First-principles data

* LaRuSi (space group P4/nmm), Al dopant on a Si site (AlSi), 1 in 8: DFT-PBE substitution energy 1.0 eV
* fluorite-type cobalt disilicide, (111) surface plane, 12.4 Å film: DFT-PBE γ_surf 1.4 J/m2
* MoN2Ti3 (space group Imm2), (010) surface plane, 6.2 Å film: DFT (r2SCAN) mean NN distance 2.014 angstrom, z_max − z_min of the slab's atomic positions 4.407 angstrom, minimum nearest-neighbour distance 1.945 angstrom
* LiI, (110) film, about 11 Å thick, with Br for the outermost I: DFT-PBEsol electron affinity (EA) 2.0 eV
* MoNa4O8W (space group F-43m): HSE06@PBE computed bandgap energy 6.4 eV
* magnesium phosphide (space group Pn-3m), (111) surface plane, 10.4 Å film: HSE06@PBE electron affinity (EA) 2.6 eV
* Ta2VC3 (space group Immm): SevenNet-0 (machine-learned potential) bulk modulus B0 332 GPa
* Hf2TaS5Se (space group Cm), sheet, 2 layers: PBE+D3(BJ) cleaving energy 0.5 J/m2
* C6Ti5W (space group C2/m), (100) surface plane, 19.2 Å film: DFT (LDA) mean NN distance 2.100 angstrom, z_max − z_min of the slab's atomic positions 17.09 angstrom, minimum nearest-neighbour distance 2.038 angstrom
* cubic barium stannate, F dopant on an O site (FO), 1 in 24: DFT (LDA) length of lattice vector a 4.118 angstrom, average of the 2 shortest interatomic distances from the doping site 2.160 angstrom, per-atom volume change ΔV/V0 2.113 %
* titanium arsenide (space group P63/mmc), (11-20) surface plane, 9.1 Å film: DFT-PBE mean NN distance 2.499 angstrom, z_max − z_min of the slab's atomic positions 7.790 angstrom, minimum nearest-neighbour distance 2.440 angstrom
* Cu3Au-type Ni3Pt, (111) surface plane, 4.2 Å film: DFT-PBE magnetic moment per atom 0.6 μ_B/atom
* In2Ga3As4Sb (space group Cm): DFT-PBEsol lowest ω_opt(Γ) (< 0 if imaginary) 47.59 cm^-1
* Ba3O8Ta2 (space group R-3m): DFT-PBEsol V/N 17 Å^3/atom
* rock-salt HfN (space group Fm-3m), neutral Hf vacancy, 32-atom cell: DFT-PBEsol electronic density of states near the Fermi level (within about 0.4 eV) 0.289 states/eV per atom
* NiAs-type iron telluride, (10-10) surface plane, 3.6 Å film: CHGNet 0.3.0 (machine-learned potential) γ_surf 0.4 J/m2
* RuPtGeSi (space group P21): DFT-PBE V/N 14 Å^3/atom
* lanthanum scandate (space group P63/mmc), (10-10) surface plane, 9.7 Å film: DFT-PBEsol γ_surf 0.7 J/m2
* InAlSb2 (space group R3m), Sn substituting for Al, under +0.75% of biaxial strain in the (0001) plane ({111} on the underlying cubic axes), 25% Sn: DFT-PBEsol length of lattice vector a 4.518 angstrom, lattice constant c 22.15 angstrom, average of the 4 shortest interatomic distances from the doping site 2.874 angstrom, per-atom volume change ΔV/V0 1.284 %
* FeNiB2, (010) film, about 9 Å thick (on the ordered crystal's own axes), with Co for the outermost Fe: DFT-PBEsol electronic density of states near the Fermi level (within about 0.2 eV) 0.491 states/eV per atom
* SnSi4GeN8 (space group Pm): PET-OMat-S+D3(BJ) (machine-learned potential) arithmetic mean of the Voigt and Reuss shear moduli 76.06 GPa, Hill Young's modulus EH 200.5 GPa, highest zone-center phonon frequency of the computed cell 1061 cm^-1, ΔH_mix relative to SnGe5N8 (Pm) and SnSi5N8 (Pm) -14.29 meV atom⁻¹, νH 0.318, hardness (Vickers, empirical estimate) 11.49 GPa
* HgMgS5Zn3 (space group Cm), neutral Zn vacancy defect (VZn) (site 2 of 3), 30-atom cell: hybrid DFT (HSE06) (remark: doubtful: the moment doesn't fit the electron count, so bands are partly filled on this k-mesh) computed maximum bandgap in the neighbourhood of the Fermi energy 1.890 eV, computed E_LUMO − E_HOMO 0.000 eV, net spin magnetization integrated over the cell 1 μB, largest atomic spin magnetic moment 0.172 μB
* Al4As3GaSb2 (space group R3m), (11-20) surface plane, 4.2 Å film: DFT-PBEsol valence band maximum below the vacuum level 5.4 eV
* FeMnSe2 (space group P-4m2): DFT-PBEsol magnetic moment per atom 0.8 μ_B/atom
* CoCuNi (space group C2/m), (100) surface plane, 18.3 Å film: DFT-PBEsol workfunction 5.3 eV
* SrPbTe2 (space group R-3m), (11-20) surface, 7.1 Å film: HSE06@PBE computed bandgap energy 1.1 eV
* AlGaO3 (space group R-3): HSE06@PBE computed bandgap energy 5.9 eV; vs observed: AlGaO3 (alloy, R-3c): band gap = 6.45 eV (film, XPS energy-loss onset)
* silica, slab cut parallel to the (110) plane, about 11 Å thick, with S for the outermost O: DFT (LDA) electron affinity (EA) 4.4 eV
* Cd2MgS3 (space group Imm2), (010) surface plane, 12.2 Å film: DFT-PBEsol γ_surf 0.4 J/m2
* IrRu (space group P-6m2), (11-20) surface plane, 6.8 Å film: rVV10 workfunction 4.9 eV
* Cd4SnSiO8 (space group F-43m): DFT-PBEsol effective mass of electrons 0.20 m_e
* GeMg2O6Sn (space group R3), neutral Sn vacancy defect (VSn), 40-atom cell, from the pure elements: PET-OMat-S (machine-learned potential) formation enthalpy 9.8 eV